Crystal & Symmetry & Case & expt. & Method & Remark & Result \\
\hline
Al4PAs3 & Amm2 & - & - & MGGAC & - & mean electron mass 0.32 m_e \\
ScTi3Ag4 & I4mm & - & - & rev-vdW-DF2 & doubtful: it includes the strain energy of another functional's geometry & energy of formation -0.07 eV/atom \\
CaIrMnSi2 & I-4m2 & - & - & HSE & - & net moment 0.63 μB/atom \\
wurtzite beryllium oxide & - & uniaxial strain ε = +2.4% along [1-100] & unstrained BeO (P63mc): band gap 10.5 eV (300 K, average over anisotropy) & revM11 & - & computed band gap 15.49 eV \\
Bi2Sb2STe5 & R3m & - & - & r2SCAN+rVV10 & - & energy of formation -0.22 eV/atom \\
AlPOTe2Se & P1 & - & - & LDA & doubtful: it includes the strain energy of another functional's geometry & energy of mixing from AlPOSe3 and AlPOTe3 in the P1 structure 8.838 meV/atom \\
Ba2CN2Cl2 & C2/m & - & - & SevenNet-0+D3(BJ) (machine-learned potential) & - & energy of formation -1.76 eV/atom \\
CoRhPt4Al6 & I4/mmm & - & - & HISS & - & computed band gap 0.00 eV \\
1T-VTe2 & P-3m1 & - & VTe2 (C2/m): volume 24.47 Å³/atom (diffraction) & LDA & doubtful & volume 23.8 Å³/atom \\
Ca2Pt3Si & R-3m & - & - & SG4 & - & volume 17.6 Å³/atom \\
chalcopyrite cadmium germanium phosphide & - & - & Debye temperature 340 K & PET-OMAD-S (machine-learned potential) & - & elastic constant C44 42.91 GPa; highest zone-centre vibration of the computed cell 372.8 cm⁻¹; Poisson's ratio (Hill average) 0.299; longitudinal speed of sound in a polycrystal 5.005 km/s; transverse speed of sound in a polycrystal 2.679 km/s; elastic Debye temperature 317.4 K \\
Mg2CdHgZn2Te6 & P2 & (001) plane strained biaxially by +2.4%, remaining dimensions unchanged & - & HSE & - & computed smallest direct gap 1.127 eV; energy relative to the unstrained cell 11.07 meV/atom; mean in-plane stress, positive in tension 2.402 GPa \\
Sr4YSc7O16 & Pm & - & - & PET-OMAD-S (machine-learned potential) & - & volume 12.5 Å³/atom \\
A15 Zr3Au & Pm-3n & - & - & HSE & - & density of states within about 0.2 eV of the Fermi level 0.733 states/eV per atom \\
Al3NPAs & Imm2 & -3% equibiaxial strain in (001) & - & PET-OMat-S (machine-learned potential) & - & volume 17.0 Å³/atom \\
Zn4SbPN6 & Cm & - & - & r²SCAN & - & computed band gap 1.61 eV \\